Calculations on CrB-type CaSi (Cmcm) with r2SCAN yield a formation energy of -0.61 eV atom⁻¹. Measurements on it find a formation enthalpy of -99.2 kJ/mol, or -0.514 eV per atom (give or take 0.023, at 298 K, from vapour pressures by Knudsen effusion).

Calculations on cesium yttrium ruthenium arsenide (CsYRu4As4) (#123) with PBE yield a formation energy of -0.55 eV atom⁻¹.

With r2SCAN, we obtain for RuOsIr2 intermetallic (#160) a formation energy of -0.02 eV atom⁻¹.

With r2SCAN, we obtain for AcPdCu4 intermetallic (#65) a formation energy of -0.30 eV atom⁻¹.

Calculations on B19 MoIr with PBE yield a formation energy of -0.33 eV atom⁻¹.

With r2SCAN, we obtain for B2 ScMg (#221) a formation energy of -0.04 eV atom⁻¹.

Calculations on bismuth zinc oxide (Bi2ZnO6) (#162) with r2SCAN yield a formation energy of -0.93 eV atom⁻¹.

Calculations on K3LuI6 (R-3) with r2SCAN+rVV10 yield a formation energy of -1.61 eV atom⁻¹.

With r2SCAN, we obtain for CdZnTe2 (I-42d) a formation energy of -0.56 eV atom⁻¹.

With r2SCAN, we obtain for rubidium holmium oxide (RbHoO2) (#166) a formation energy of -2.99 eV atom⁻¹.

With r2SCAN, we obtain for calcium lutetium indium oxide (CaLuInO4) (#74) a formation energy of -2.92 eV atom⁻¹.

With r2SCAN+rVV10, we obtain for SiOS (#19) a formation energy of -1.82 eV atom⁻¹.

With r2SCAN+U, we obtain for Ba3Ni2F14 (C2/m) a formation energy of -2.92 eV atom⁻¹.

With r2SCAN+rVV10, we obtain for Bi2ThO4S (#166) a formation energy of -2.25 eV atom⁻¹.

With r2SCAN, we obtain for Sc3Sn7 (Cmmm) a formation energy of -0.38 eV atom⁻¹.

Calculations on cesium lanthanum titanium oxide (CsLaTiO4) (#62) with r2SCAN yield a formation energy of -3.14 eV atom⁻¹.

Calculations on aluminum antimonide with r2SCAN+rVV10 yield a formation energy of -0.24 eV atom⁻¹. Experiment gives it a formation enthalpy of -50.4 kJ/mol (zincblende, 298.15 K).

With r2SCAN, we obtain for tin tungstate (#198) a formation energy of -2.00 eV atom⁻¹. In the lab, SnWO4 (phase not stated) shows a formation enthalpy of -1163 kJ/mol (298 K).

With r2SCAN, we obtain for Ni2SbTe2 (P63/mmc) a formation energy of -0.27 eV atom⁻¹.

With r2SCAN, we obtain for sodium orthovanadate (#114) (treated as non-magnetic) a formation energy of -2.32 eV atom⁻¹. Measurements on Na3VO4 (phase not stated) find a formation enthalpy of -420 kcal/mol (298 K).

With r2SCAN, we obtain for Ba3SrAl8 intermetallic (#123) a formation energy of -0.23 eV atom⁻¹.

With r2SCAN+rVV10, we obtain for cesium tin bromide (CsSn2Br5) (#140) a formation energy of -1.18 eV atom⁻¹.

With r2SCAN, we obtain for VOs2Be intermetallic (#225) a formation energy of -0.31 eV atom⁻¹.

With r2SCAN, we obtain for KBa3(N3)Te3 (#10) a formation energy of -1.32 eV atom⁻¹.